DFT results

## CeAl2 (Fd-3m)
DFT-r2SCAN results
E_f: -0.52 eV atom⁻¹
experiment: formation enthalpy = -150 kJ/mol (give or take 0.021, at 300 K, by direct isoperibol calorimetry)

## Zr6CuN4 (Cmcm)
DFT-r2SCAN results
E_f: -1.50 eV atom⁻¹

## Ca4Ag2Ga (R-3m)
DFT-r2SCAN results
E_f: -0.29 eV atom⁻¹

## CuSr4 (Pm-3m)
DFT-r2SCAN results
E_f: 0.02 eV atom⁻¹

## CoTlCsCl4 (P21/m)
r2SCAN+U+rVV10 results
E_f: -1.47 eV atom⁻¹

## GaCu3Zr (P21/m)
DFT-r2SCAN results
E_f: -0.22 eV atom⁻¹

## K6CsO2 (P-31m)
r2SCAN+rVV10 results
E_f: -0.77 eV atom⁻¹

## Ga11Ag3 (Cm)
DFT-r2SCAN results
E_f: 0.09 eV atom⁻¹

## NiCo8Hf3 (R3m)
DFT-r2SCAN results
E_f: -0.21 eV atom⁻¹

## Nb5GaSi2 (I4/mcm)
DFT-r2SCAN results
E_f: -0.59 eV atom⁻¹

## Al8Fe4Lu (I4/mmm)
DFT-r2SCAN results
E_f: -0.38 eV atom⁻¹

## Fe2HfGe (Fm-3m)
DFT-r2SCAN results
E_f: -0.14 eV atom⁻¹